Sc3As2Te (space group P63/mmc, No. 194) by PBEsol + SOC -> plasma frequency 3.0 eV, square root of the mean-square Fermi velocity 0.50 ×10⁶ m/s, density of states at the Fermi level for both spins 0.29 per eV per atom, dimensionless electron–phonon coupling (EPC) strength λ 0.13, transport EPC parameter 0.16, phonon energy ħω where cumulative λ_tr(ω) reaches λ_tr/2 26 meV
Ba2SrTeO6 (space group R-3, No. 148), hole carriers by r2SCAN + SOC -> Seebeck coefficient α for a doping density of 1e+18/cm³ at 300 K 782 μV/K, Seebeck coefficient α for a doping density of 1e+19/cm³ at 300 K 584 μV/K, Seebeck coefficient α for a doping density of 1e+20/cm³ at 300 K 387 μV/K, Seebeck coefficient α for a doping density of 1e+21/cm³ at 300 K 195 μV/K
ZnMnSe2 (space group P3m1), at 300 K by DFT (r2SCAN) -> frequency ω at which the normalized cumulative κ_L reaches 50% 43 cm^-1, frequency ω at which the normalized cumulative κ_L reaches 90% 90 cm^-1
Ca2O(SO4) (space group C2/m, No. 12) by DFT (r2SCAN) (remark: has imaginary modes) -> maximum imaginary frequency in the phonon spectrum (given as negative) -41 cm^-1, largest phonon frequency in the Brillouin zone 1238 cm^-1, highest LO phonon frequency at Γ 1238 cm^-1
Ba3Sr3Sb4As2 (space group P-62m, No. 189) by r2SCAN and r2SCAN+rVV10 -> ion-clamped dielectric constant 9.70, ionic part of the relative permittivity 4.14, refractive index n 3.11, optical anisotropy Δn 1.436, R (below E_g) 0.264, electronic polarizability 79.8 Å³ per formula unit
Ga4SbAs3 (space group P-43m) by r2SCAN+rVV10 -> root-mean-square displacement of Ga along one axis at 298 K 0.096 Å, root-mean-square displacement of Sb along one axis at 298 K 0.089 Å, root-mean-square displacement of As along one axis at 298 K 0.088 Å
monoclinic lutetium sesquioxide by DFT (r2SCAN) (remark: without LO-TO splitting) -> highest phonon wavenumber at q = 0 (without LO–TO splitting) 641 cm^-1; vs expt.: Lu2O3 (Ia-3): highest zone-centre phonon 612 cm⁻¹ (Raman)
Bi3(TeO6)(BO3) (space group P63, No. 173) by DFT (r2SCAN) -> d_NN(B–O) 1.37 Å, d_NN(Te–O) 1.93 Å, d_NN(Bi–O) 2.23 Å